Calculated properties

PET-MAD-S 1.6 (machine-learned potential) predicts that tetragonal MgZnTe2 (space group P-4m2) has a lowest optical-branch frequency at the BZ center (negative for an imaginary mode) of 59.30 cm⁻¹.
DFT-PBE gives α-Si3N4 (space group P31c) (+1.2% uniaxial strain parallel to [0001]) an average volume per atom of 11 A^3/atom. Experimentally, unstrained Si3N4 (P31c) has a volume of 10.49 Å³/atom (diffraction).
PBE+U gives HgP2Cr2O8 (space group Fddd) an average volume per atom of 13 A^3/atom.
r2SCAN+rVV10 gives tetragonal SrMgSe2 (space group P4/mmm) (remark: doubtful) a conduction-band effective mass of 0.16 m_e.
DFT-PBEsol gives orthorhombic LiGeNO (space group Pca21) an average volume per atom of 11 A^3/atom.
DFT-PBEsol predicts that a 2D form of Ge2SSe (uniaxial strain of +2% in the sheet plane, transverse to the shortest primitive vector) has an energy difference ΔE with respect to the unstrained lattice of 0.759 meV per atom and a σ_2D (uniaxial, tensile positive) of 0.307 N/m.
DFT (LDA) predicts that tetragonal SrCa6Pb (space group P4/mmm) has a ΔH_f of -0.2 eV/atom.
rev-vdW-DF2 gives monoclinic PtP2SnSe6 (space group C2) (+1% uniaxial strain parallel to [001]) a conduction-band effective mass of 0.53 m_e.